First-principles data

| Formula | Symmetry | Case | Method | Remark | Maximum zone-center phonon frequency (no LO-TO splitting) [cm-1] | expt. |
|---|---|---|---|---|---|---|
| IrCuAl | F-43m | - | PET-OMat-S (machine-learned potential) | without LO-TO splitting | 270 | - |
| rhombohedral Sb | - | +0.5% uniaxial strain parallel to [11-20] | PET-MAD-S 1.6 (machine-learned potential) | without LO-TO splitting | 160 | Sb (R-3m): highest zone-centre phonon 150 cm⁻¹ (at room temperature, by Raman spectroscopy, on crystalline antimony of 99.999% purity) |